Hg1 In4 Sb4 Te1 (R3m) was studied in HSE06, where its calculated smallest direct gap equals 0.191 eV. Ir2Al3 (I4/mmm) was studied in revTPSS, where its calculated band gap equals 0.00 eV. C16H4Cl4N4 (P-1) (at 1.5 GPa) was studied in rVV10 (remark: doubtful), where its hole mass (harmonic mean over directions) equals 1.443 m_e. Al1 S2 Sc4 Se1 (P2/m) was studied in LDA, where its volume equals 18.1 Å³/atom. Within r²SCAN, Al1 C2 Si1 Ti4 (P-6m2) is found to have a formation energy of -0.86 eV/atom. Within PET-OMAD-S (machine-learned potential), ordered La2GeS0.5Se0.5 (Cmmm) (at 1 GPa) is found to have a volume of 27.5 Å³/atom. Within HSE06, WO3 (tungsten(VI) oxide) (P-42_1m) (-2.4% uniaxial strain along [001], other dimensions held) (remark: doubtful) is found to have a mean electron effective mass of 0.39 m_e. Experiment gives unstrained WO3 (P21/c) an electron mass of 0.9 m_e (298 K, approximate value). Within mBEEF, TaSeS (R3m) (R3m order with 30% unlike pairs) (remark: doubtful: it includes the strain energy of another functional's geometry) is found to have an energy relative to the R3m order with 15% unlike pairs of -0.785 meV/atom. Within WC, 1T-palladium diselenide is found to have a density of states within about 0.2 eV of the Fermi level of 0.421 states/eV per atom and a mean Fermi velocity of 5.752 10⁵ m/s. Within PET-OMAD-S (machine-learned potential), As1 P1 Sr1 (Pna2_1) is found to have a volume of 28.1 Å³/atom. ZrNi2As2 (I4/mmm) was studied in r²SCAN, where its volume equals 15.0 Å³/atom. Within HSE06, CoSCl (C2/m) (on the lattice of VSCl) is found to have a calculated smallest direct gap of 2.760 eV. MgGa2S4 (magnesium thiogallate) (R3m) was studied in r²SCAN, where its volume equals 19.4 Å³/atom. When MgGa2S4 (C2/c) is measured, the volume is 20.81 Å³/atom (diffraction). MgCdO2 (Pmmn) was studied in GGA-PBEsol, where its hole mass (harmonic mean over directions) equals 1.294 m_e. Within r²SCAN, Pd2 Pt1 Yb1 (P4/mmm) (+1.6% biaxial strain in the (001) plane) is found to have a lattice constant a of 4.169 Å, a density of 14.09 g/cm³, a longest distance from Yb to its first shell of neighbours of 2.948 Å and a strain normal to the (001) plane of -1.920 %. Within HSE12, Ag1 Ba2 Pd2 (C2/c) (on the lattice of Sr2Pd2Ag) is found to have a density of states within about 0.2 eV of the Fermi level of 0.331 states/eV per atom.